HfAl2Ta6C6 (hafnium aluminum tantalum carbide) (Immm, orthorhombic)
functional: r²SCAN
formation energy: -0.43 eV per atom

YRh2B2C (I4/mmm, tetragonal)
functional: r²SCAN+SOC
density of states within about 0.2 eV of the Fermi level: 0.322 states/eV per atom

H6InGaN2F6 (Cm), -1% biaxial strain in the (001) plane
functional: HSE06@PBE
computed smallest direct gap: 6.800 eV

C22H12S2 (P21, monoclinic), under 2 GPa pressure
functional: r²SCAN+D3(BJ)
remark: doubtful
mean electron effective mass: 1.74 electron masses

C18H14N2S4 (P21/c), +0.5% biaxial strain in the (100) plane
functional: PET-OMAD-S+D3(BJ) (machine-learned potential)
volume: 10.6 Å³ per atom
experiment: unstrained C18H14N2S4 (P21/c): volume = 11.28 Å³/atom (295 K, diffraction)

In2Ga3As3Sb2 (R3m), on the lattice of In2Ga3P3Sb2
functional: r²SCAN
mean distance to the nearest neighbour: 2.510 Å
mean distance from the As site to its 4 nearest neighbours: 2.513 Å

Ta2HfVC3 (tantalum hafnium vanadium carbide) (Cm, monoclinic)
functional: mTASK
density of states within about 0.2 eV of the Fermi level: 0.384 states/eV per atom

Ca2LaNbO6 (P21/c)
functional: MACE-MPA-0 (machine-learned potential)
formation energy: -3.17 eV per atom

Li2CuBiS4 (lithium copper bismuth sulfide) (Pc, monoclinic)
functional: PBEsol
formation energy: -0.57 eV per atom

Y6LuGaO (yttrium lutetium gallium oxide) (F-43m, cubic)
functional: rMS-RPBEl
density of states within about 0.2 eV of the Fermi level: 0.731 states/eV per atom

Ti-V-Fe compound Ti2V3Fe (R-3m, rhombohedral)
functional: TM
computed band gap: 0.00 eV

Mo-Fe-Au compound MoFe4Au (F-43m, cubic)
functional: r²SCAN+SOC
remark: doubtful: the result may owe much to the strain of another method's geometry
net magnetic moment: 1.24 μB per atom

Ti-Ir compound TiIr5 (F-43m, cubic), with the lattice vectors of TiCo5
functional: mTASK
density of states within about 0.2 eV of the Fermi level: 0.838 states/eV per atom

Y3ScO6 (yttrium scandium oxide) (R-3, rhombohedral)
functional: LAK
formation energy: -3.94 eV per atom

α-NbPd3, biaxial ε∥ = +1.2%, (001) plane
functional: LDA
density of states within about 0.2 eV of the Fermi level: 0.468 states/eV per atom
mean Fermi velocity: 4.570 10⁵ m/s
energy relative to the unstrained cell: 4.157 meV/atom
mean in-plane stress, positive in tension: 3.768 GPa

Mg6S5Se (R3m)
functional: PET-OMAD-S (machine-learned potential)
shear modulus (Hill average): 16.25 GPa
Young's modulus (Hill average): 44.30 GPa
elastic constant C11: 77.99 GPa
elastic constant C12: 45.75 GPa
elastic constant C13: 38.87 GPa
elastic constant C33: 82.57 GPa